DFT results

Formula; Symmetry; Case; Theory; Remark; Result; experiment
yttrium (Y); No. 194; P = 6 GPa; SCAN; -; electronic density of states near the Fermi level (within about 0.2 eV) 1.762 states/eV per atom; -
vanadium disulfide (VS2); -; sheet, in-plane strain: +1.2%, biaxial; DFT (LDA); doubtful; "electronic density of states near the Fermi level (within about 0.2 eV) 0.786 states/eV per atom; maximum atom-resolved spin moment 0.000 μ_B"; -
GeNa6Te; No. 187; -; WC; -; electronic density of states near the Fermi level (within about 0.2 eV) 0.243 states/eV per atom; -
C15 Bi2K; -; -; PBE+D3(BJ); doubtful; electronic density of states near the Fermi level (within about 0.2 eV) 0.615 states/eV per atom; -
HfTa2C3; P-3m1; -; DFT-PBE; -; electronic density of states near the Fermi level (within about 0.2 eV) 0.271 states/eV per atom; -
AsCd3Sb; No. 221; -; vdW-DF-C09; -; electronic density of states near the Fermi level (within about 0.2 eV) 0.873 states/eV per atom; -
C5Ti3VW; No. 160; -; SCAN; -; electronic density of states near the Fermi level (within about 0.2 eV) 0.306 states/eV per atom; -
MnSnO3; R3c; -; DFT-PBEsol; doubtful; electronic density of states near the Fermi level (within about 0.2 eV) 0.089 states/eV per atom; -
AsB2Ga2N3; No. 25; -; DFT-PBE; -; electronic density of states near the Fermi level (within about 0.2 eV) 0.152 states/eV per atom; -
Co3Cu3HgNi; No. 187; with the lattice vectors of Co3NiCu3Zn; DFT-PBEsol; -; "electronic density of states near the Fermi level (within about 0.2 eV) 0.834 states/eV per atom; spin polarization around the Fermi energy -57.32 %; maximum atom-resolved spin moment 1.477 μ_B"; -
ordered TaAs0.5P0.5; No. 44; -; RPBE; -; electronic density of states near the Fermi level (within about 0.2 eV) 0.132 states/eV per atom; -
Hf3Zr3O2; C2; +2% biaxial strain in the (001) plane; DFT-PBE; -; "electronic density of states near the Fermi level (within about 0.2 eV) 0.645 states/eV per atom; energy relative to the unstrained structure 11.36 meV per atom; average in-plane stress (σxx + σyy)/2 (tensile > 0) 4.997 GPa"; -
AsFeGaMn; No. 4; (010) biaxial strain, ε = +0.75%; DFT-PBE; -; "electronic density of states near the Fermi level (within about 0.2 eV) 0.625 states/eV per atom; spin polarization around the Fermi energy -58.30 %; maximum atom-resolved spin moment 1.901 μ_B"; -
GaGeLu; No. 187; -; DFT-PBEsol; -; "electronic density of states near the Fermi level (within about 0.2 eV) 0.293 states/eV per atom; mean carrier speed at the Fermi energy 6.471 10⁵ m/s"; -
TiW2; Fmmm; -; DFT-r2SCAN; -; "electronic density of states near the Fermi level (within about 0.2 eV) 0.920 states/eV per atom; mean carrier speed at the Fermi energy 4.680 10⁵ m/s"; -
delta-niobium mononitride; -; -; DFT-r2SCAN; -; "electronic density of states near the Fermi level (within about 0.2 eV) 0.445 states/eV per atom; mean carrier speed at the Fermi energy 8.776 10⁵ m/s"; -
NiAs-type chromium antimonide; -; P = 10 GPa; DFT-PBE; -; "electronic density of states near the Fermi level (within about 0.2 eV) 0.562 states/eV per atom; spin polarization around the Fermi energy 19.13 %; maximum atom-resolved spin moment 2.237 μ_B"; CrSb (B8_1 (NiAs type), P63/mmc) at ambient pressure: ordered moment 2.7 μB (for Cr, given as 2S, below Neel point, neutron diffraction)
NbO4Ti; No. 119; under uniaxial strain of +1.6% in the [110] direction; DFT-r2SCAN; -; "electronic density of states near the Fermi level (within about 0.2 eV) 0.417 states/eV per atom; spin polarization around the Fermi energy 77.78 %; maximum atom-resolved spin moment 0.506 μ_B; energy relative to the unstrained structure 1.184 meV per atom; longitudinal stress in uniaxial tension (+) or compression (−) 2.003 GPa"; -
VSn2S3Se3; P3m1; -; PBE+D3(BJ); -; "electronic density of states near the Fermi level (within about 0.2 eV) 0.253 states/eV per atom; spin polarization around the Fermi energy 72.88 %; maximum atom-resolved spin moment 1.246 μ_B"; -
AlInO3; No. 221; -; r²SCAN+rVV10; -; "electronic density of states near the Fermi level (within about 0.2 eV) 0.160 states/eV per atom; polycrystalline shear modulus in the Voigt-Reuss-Hill approximation 106.2 GPa; Hill Young's modulus EH 272.6 GPa; elastic tensor component C11 334.9 GPa; elastic tensor component C12 147.9 GPa; elastic tensor component C44 115.6 GPa"; -
Pt2PdTiSi4; Pm; on the lattice of Pt2PdNiSi4; DFT-PBE; -; electronic density of states near the Fermi level (within about 0.2 eV) 0.537 states/eV per atom; -
AuBNBr; P3m1; on the lattice of AuBNCl; rev-vdW-DF2; doubtful; electronic density of states near the Fermi level (within about 0.2 eV) 0.259 states/eV per atom; -
rock-salt HfC; Fm-3m; -; rVV10; -; "electronic density of states near the Fermi level (within about 0.2 eV) 0.141 states/eV per atom; polycrystalline shear modulus in the Voigt-Reuss-Hill approximation 177.7 GPa; Hill Young's modulus EH 425.4 GPa; elastic tensor component C11 494.6 GPa; elastic tensor component C12 104.0 GPa; elastic tensor component C44 166.8 GPa"; shear modulus 193 GPa (B1 NaCl), Young's modulus 424 GPa (rock salt), C11 500 GPa, C12 114 GPa (B1 NaCl, 298 K), C44 180 GPa (B1 NaCl, 298 K)
sodium disulfide (NaS); No. 194; initially NiAs-type; DFT-PBE; -; "electronic density of states near the Fermi level (within about 0.2 eV) 0.764 states/eV per atom; mean carrier speed at the Fermi energy 4.094 10⁵ m/s; ΔE relative to P63/mmc 426.8 meV per atom"; -
Ge2MnSe4; -; sheet; DFT-PBEsol; -; "electronic density of states near the Fermi level (within about 0.2 eV) 0.341 states/eV per atom; spin polarization around the Fermi energy 11.95 %; maximum atom-resolved spin moment 3.453 μ_B"; -
Co3Ir2Ni; No. 12; -; DFT-PBEsol; -; "electronic density of states near the Fermi level (within about 0.2 eV) 1.331 states/eV per atom; spin polarization around the Fermi energy -14.35 %; maximum atom-resolved spin moment 1.547 μ_B"; -
Ce2RuAlO6; P4/mmm; -; DFT (LDA); -; "electronic density of states near the Fermi level (within about 0.2 eV) 1.407 states/eV per atom; spin polarization around the Fermi energy 81.67 %; maximum atom-resolved spin moment 0.783 μ_B"; -
PtSSe; No. 12; under uniaxial strain of -0.5% in the [001] direction; optB88-vdW; doubtful; electronic density of states near the Fermi level (within about 0.2 eV) 0.122 states/eV per atom; -
cubic zirconium mononitride; -; -; DFT-r2SCAN; -; "electronic density of states near the Fermi level (within about 0.2 eV) 0.326 states/eV per atom; mean carrier speed at the Fermi energy 10.40 10⁵ m/s"; -
manganese bismuth (MnBi); No. 194; (11-20) biaxial strain, ε = -1.5%; revTPSS; -; "electronic density of states near the Fermi level (within about 0.2 eV) 0.486 states/eV per atom; mean carrier speed at the Fermi energy 5.524 10⁵ m/s; spin polarization around the Fermi energy 2.03 %; maximum atom-resolved spin moment 3.357 μ_B"; MnBi (P63/mmc): ordered moment 3.9 μB (for Mn, at 5 K, by neutron diffraction, on a single crystal)
BiI; P63/mmc; -; LDA (VWN); doubtful; electronic density of states near the Fermi level (within about 0.2 eV) 1.108 states/eV per atom; -
Co3NiSi4; R3; on the lattice of Co3PtSi4; DFT-PBE; -; electronic density of states near the Fermi level (within about 0.2 eV) 0.433 states/eV per atom; -